Calculated properties

In the lab, GaAs (F-43m) shows a bulk modulus of 75 GPa (cubic).
Q: What does PET-OMat-S+D3(BJ) (machine-learned potential) give for zinc blende gallium arsenide (F-43m)?
A: The bulk modulus is 66 GPa.

Task: estimate the EAM (force field) result for Fe4CoCuNi2 (P4/mmm) ((1,1) superlattice).
Answer: volume 12 Å³ per atom

Task: estimate the GGA-PBE result for BaSrTiRuO6 (P4mm) ((1,1) superlattice) (remark: doubtful).
Answer: density of states within about 0.4 eV of the Fermi level 0.365 states/eV per atom

Q: What does GGA-PBEsol give for PdCuSnBi (P3m1)?
A: The density of states within about 0.4 eV of the Fermi level is 0.395 states/eV per atom.

Task: estimate the GGA-PBEsol result for ZnHgHf2O6 (R32) (1 + 1 superlattice).
Answer: mean electron mass 0.42 electron masses

Q: What does PBE+D3(BJ) give for an atomically thin sheet of ordered In0.5Ga0.5S0.5Se0.5 (remark: doubtful)?
A: The electron affinity is 4.0 eV.

Task: estimate the GGA-PBEsol result for CsRbSe (P4/mmm) ((2,2) superlattice).
Answer: mean electron mass 0.32 electron masses

Task: estimate the GGA-PBE result for Mg6O4SeS (P-3m1) ((1,1) superlattice).
Answer: density of states within about 0.4 eV of the Fermi level 0.044 states/eV per atom

Q: What does rev-vdW-DF2 give for an atomically thin sheet of GeSb2Te4 (GST124) (bilayer, 0° twist, Te atop Te)?
A: The lattice constant a is 4.238 Å, the mean distance to the nearest neighbour is 2.982 Å, the height between the outermost atoms is 26.17 Å and the spacing of the two layers' centres is 15.03 Å.

When NiS (R3m) is measured, a = 9.62, c = 3.149 Å (millerite, 298 K, X-ray powder diffraction) and the density is 5.374 g/cm³ (millerite, from unit cell).
Q: What does r²SCAN give for rhombohedral nickel(II) sulfide?
A: The lattice constant a is 9.505 Å, the lattice constant c is 3.124 Å, the density is 5.549 g/cm³, the mean distance to the nearest neighbour is 2.246 Å and the mean distance from S to its 5 nearest neighbours is 2.285 Å.

Task: estimate the DFT-LDA result for an atomically thin sheet of InSe (indium monoselenide).
Answer: electron affinity 4.8 eV

Task: estimate the DFT-LDA result for an atomically thin sheet of CdF2 (cadmium fluoride) (bilayer, one layer rotated by 180°, F directly above Cd).
Answer: binding energy of the two layers 0.518 J/m²

Q: What does MACE-MPA-0 (machine-learned potential) give for AlInGaSb3 (Pmn2_1) ((2,2) superlattice)?
A: The elastic Debye temperature is 220.0 K.

Task: estimate the GGA-PBE result for Y2TlInO2Se2 (Pmm2) ((2,2) superlattice).
Answer: mean distance from In to its 4 nearest neighbours 2.905 Å

Experiment gives WMoSe2S2 (alloy, P63/mmc) an optical gap of 1.74 eV (nanostructure, UV-Vis absorbance).
Q: What does PBE+D3(BJ) give for WMoSe2S2 (P-6m2) (2 + 2 superlattice)?
A: The calculated band gap is 0.6 eV.

Q: What does GGA-PBE give for Ba2Cd2BiAsF2 (P2_1/m) ((2,2) superlattice)?
A: The hole mass (harmonic mean over directions) is 0.274 m_e, the shear modulus (Hill average) is 19.18 GPa, the Young's modulus (Hill average) is 49.29 GPa, the Poisson's ratio (Hill average) is 0.285, the longitudinal speed of sound in a polycrystal is 3.108 km/s and the transverse speed of sound in a polycrystal is 1.704 km/s.

Task: estimate the GGA-PBE result for Au2CuPdIn3Sn (Pmm2) ((3,3) superlattice).
Answer: mean distance from Pd to its 9 nearest neighbours 2.844 Å

Q: What does PET-MAD-S 1.6 (machine-learned potential) give for BaZnNF (P4/nmm)?
A: The volume is 16 Å³ per atom.

Task: estimate the DFT-LDA result for CuTaO3 (R-3c).
Answer: volume 11 Å³ per atom

Task: estimate the PBE+D3(BJ) result for an atomically thin sheet of GaTe (gallium telluride) (bilayer, one layer rotated by 180°, Te directly above Ga).
Answer: electron affinity 4.1 eV

Q: What does r²SCAN+D3(BJ) give for an atomically thin sheet of Sb2SeTe2 (bilayer, 0° twist, Te atop Te) (remark: doubtful)?
A: The ionization potential is 5.4 eV.

Measurements on GeS2 (I-42d) find a volume of 22.88 Å³/atom (diffraction).
Task: estimate the r²SCAN+D3(BJ) result for GeS2 (germanium disulfide) (Ibam).
Answer: volume 26 Å³ per atom

Task: estimate the GGA-PBE result for TaNbCS (Imm2).
Answer: volume 13 Å³ per atom

Task: estimate the SCAN result for Ni6FePt (Fm-3m) ((1,1) superlattice).
Answer: net moment 1.0 μB per atom

Q: What does PET-OMat-S (machine-learned potential) give for SrPdPt (Imma) ((1,1) superlattice)?
A: The energy of formation is -0.8 eV per atom.

Task: estimate the PBE+D3(BJ) result for an atomically thin sheet of In2GaSe4.
Answer: density of states within about 0.2 eV of the Fermi level 0.439 states/eV per atom

Task: estimate the SCAN result for MnCoP4 (P2/m).
Answer: net moment 0.2 μB per atom

Task: estimate the GGA-PBE result for ordered BaTe0.25Se0.75 (Pm-3m).
Answer: volume 39 Å³ per atom

Q: What does GGA-PBE give for ordered Sn0.5Ge0.5S (Cm)?
A: The lattice constant a is 7.184 Å, the lattice constant b is 3.954 Å, the lattice constant c is 6.871 Å, the density is 4.585 g/cm³, the mean distance to the nearest neighbour is 2.612 Å and the β of the conventional cell is 108.6 °.

Task: estimate the GGA-PBEsol result for Fe2Rh2N (P4/mmm).
Answer: density of states within about 0.4 eV of the Fermi level 0.956 states/eV per atom, spin polarisation near the Fermi level -19.75 % and largest spin moment on one atom 2.758 μB

Task: estimate the SevenNet-0 (machine-learned potential) result for HfTiTaNbN4 (P2) (2 + 2 superlattice).
Answer: volume 11 Å³ per atom

As measured, MgGeP2 (sphalerite, F-43m) has a band gap of 2.0 eV.
Q: What does HSE06@PBE give for MgGeP2 (magnesium germanium phosphide) (I-42d)?
A: The calculated band gap is 2.1 eV.